Crystal, Space group, System, measured, Theory, Remark, Calculated optical gap [eV]
layered perovskite lanthanum dititanate, P21, r2SCAN-optimized structure, "band gap 4.05 eV (layered perovskite, powder, UV-Vis diffuse reflectance)", "G0W0 and the Bethe-Salpeter equation, for the lowest exciton, which may be dark or indirect", -, 4.07
sulvanite-type copper niobium selenide, -, r2SCAN-optimized structure, band gap 2.13 eV (optical), "G0W0 and the Bethe-Salpeter equation, for the lowest exciton, which may be dark or indirect", "estimated for the indirect exciton, with the direct one at 2.47 eV", 2.02
skutterudite cobalt triarsenide, -, r2SCAN-optimized structure, "band gap 0.18 eV (skutterudite, polycrystal, hot-pressed, resistivity)", "G0W0 and the Wannier-Mott model, for the lowest exciton, which may be dark or indirect", with the binding by the Wannier–Mott model, 0.34
mixed-valence perovskite AuCsI3, -, geometry optimized at the r²SCAN+rVV10 level, "optical gap 1.31 eV (distorted perovskite, optical reflectivity)", "G0W0 and the Wannier-Mott model, for the lowest exciton, which may be dark or indirect", with the binding by the Wannier–Mott model, 0.87
chalcopyrite silver gallium diselenide, I-42d, r2SCAN-optimized structure, band gap 1.7 eV (optical absorption edge), "G0W0 and the Wannier-Mott model, for the lowest exciton, which may be dark or indirect", with the binding by the Wannier–Mott model, 1.64
chalcopyrite CuInS2, I-42d, on the r2SCAN structure, band gap 1.57 eV, "G0W0 and the Wannier-Mott model, for the lowest exciton, which may be dark or indirect", with the binding by the Wannier–Mott model, 0.99
Ruddlesden-Popper distrontium titanate, -, r2SCAN-optimized structure, "band gap 3.52 eV (powder, 295 K, diffuse reflectance)", "G0W0 and the Bethe-Salpeter equation, for the lowest exciton, which may be dark or indirect", "estimated for the indirect exciton, with the direct one at 3.65 eV", 3.36
Hg3Tl2S4, C2/c, geometry optimized at the r²SCAN+rVV10 level, optical gap 2.05 eV (at an unstated temperature), "G0W0 and the Wannier-Mott model, for the lowest exciton, which may be dark or indirect", "estimated for the indirect exciton, with the direct one at 2.53 eV, and with the binding by the Wannier–Mott model", 2.39
ZnCs2Ge3Te8, P212121, geometry optimized at the r²SCAN+rVV10 level, band gap 1.07 eV (orthorhombic), "G0W0 and the Wannier-Mott model, for the lowest exciton, which may be dark or indirect", with the binding by the Wannier–Mott model, 1.35
chalcopyrite copper gallium ditelluride, -, geometry optimized at the r²SCAN+rVV10 level, "band gap 1.24 eV (chalcopyrite, direct)", "G0W0 and the Wannier-Mott model, for the lowest exciton, which may be dark or indirect", with the binding by the Wannier–Mott model, 1.40
delafossite CuAlO2, R-3m, on the r2SCAN structure, -, "r2SCAN with independent particles and G0W0's gap, where absorption reaches 1 per μm", "by direct transitions alone, 0.50 eV above the indirect gap", 3.92
BaHgS2, Pmc21, on the r2SCAN+rVV10 structure, -, "G0W0 and the Wannier-Mott model, for the lowest exciton, which may be dark or indirect", with the binding by the Wannier–Mott model, 2.11